At the r2SCAN level, Pm2O3 (P-3m1) shows a lattice parameter a of 3.806 Å and a unit-cell edge length c of 5.974 Å. As measured, it has a = 3.802, c = 5.954 Å (X-ray diffraction). At the HSE06 level, Sr$_2$SeH$_2$ (No. 12) shows a lattice parameter a of 3.962 Å, a unit-cell edge length c of 12.91 Å, a calculated density of 4.199 g cm⁻³, an avg. NN distance r$_{NN}$ of 2.624 Å and a mean separation ⟨d⟩ between selenium and its 20 closest neighbors of 3.636 Å. According to r2SCAN, N replacing O in AcOH (No. 216) (1 in 8) has a lattice parameter a of 5.909 Å, an avg. dopant–NN distance (4 neighbors) of 2.576 Å and a relative change in volume per atom of 0.411 %. At the r2SCAN+D3(BJ) level, P replacing S (site 3 of 5) in W$_3$NbS$_5$Te$_3$ (No. 156) (1 in 15) shows a lattice parameter a of 3.341 Å, a unit-cell edge length c of 25.70 Å, an avg. dopant–NN distance (3 neighbors) of 2.446 Å and a relative change in volume per atom of -0.437 %. At the r2SCAN level, Co$_2$La$_2$Si (No. 166) shows a lattice parameter a of 3.925 Å and a unit-cell edge length c of 26.17 Å. At the r2SCAN+rVV10 level, vanadium replacing Nb in MoNbSeTe$_3$ (No. 156) (1 in 4) shows a lattice parameter a of 3.553 Å, a unit-cell edge length c of 13.83 Å, an avg. dopant–NN distance (6 neighbors) of 2.652 Å and a relative change in volume per atom of -0.692 %. According to r2SCAN, Sc$_3$Sb$_2$Te (No. 15) has a lattice parameter a of 7.216 Å, a lattice parameter b of 12.51 Å, a unit-cell edge length c of 7.209 Å, a calculated density of 5.479 g cm⁻³, an avg. NN distance r$_{NN}$ of 2.914 Å and a β (conventional cell) of 109.5 °. According to HSE06, P replacing N (site 1 of 4) in Al$_3$InN$_4$ (No. 4) (1 in 16) has a lattice parameter a of 5.640 Å, a lattice parameter b of 5.234 Å, a unit-cell edge length c of 6.491 Å, an avg. dopant–NN distance (4 neighbors) of 2.256 Å and a relative change in volume per atom of 4.490 %. At the PBEsol level, ScGdGe (No. 139) shows a lattice parameter a of 4.193 Å, a unit-cell edge length c of 15.55 Å, a calculated density of 6.678 g cm⁻³, an avg. NN distance r$_{NN}$ of 2.930 Å and a shortest interatomic distance of 2.868 Å. In experiments on it, a = 4.259, c = 15.598 Å (295 K, powder diffraction). According to r2SCAN, Ni2CuAl2 (R3m) has a lattice parameter a of 2.668 Å and a unit-cell edge length c of 29.52 Å. At the r2SCAN level, Ge$_5$Si$_4$C (No. 8) shows a lattice parameter a of 6.572 Å, a lattice parameter b of 3.794 Å and a unit-cell edge length c of 15.74 Å. According to r2SCAN, Cd substituting for Sn in Y4Zn3Sn (R-3m) (25% Cd) has a lattice parameter a of 5.102 Å, a unit-cell edge length c of 25.16 Å, an avg. dopant–NN distance (8 neighbors) of 3.174 Å and a relative change in volume per atom of -0.066 %. At the HSE06 level, HgMgS$_2$ (No. 166) shows a lattice parameter a of 3.967 Å, a unit-cell edge length c of 21.45 Å, a calculated density of 4.926 g cm⁻³, an avg. NN distance r$_{NN}$ of 2.391 Å and a shortest interatomic distance of 2.317 Å. According to r2SCAN, SnPt$_6$Ti (No. 123) has a lattice parameter a of 3.967 Å and a unit-cell edge length c of 7.980 Å. According to r2SCAN, SbVO$_4$ (No. 109) has a lattice parameter a of 6.517 Å and a unit-cell edge length c of 6.215 Å. According to r2SCAN, Al replacing Zn (site 2 of 3) in Zn$_4$CdMg$_3$O$_8$ (No. 5) (12.5% Al) has a lattice parameter a of 7.773 Å, a lattice parameter b of 8.000 Å, a unit-cell edge length c of 6.591 Å, an avg. dopant–NN distance (4 neighbors) of 1.794 Å and a relative change in volume per atom of -0.156 %.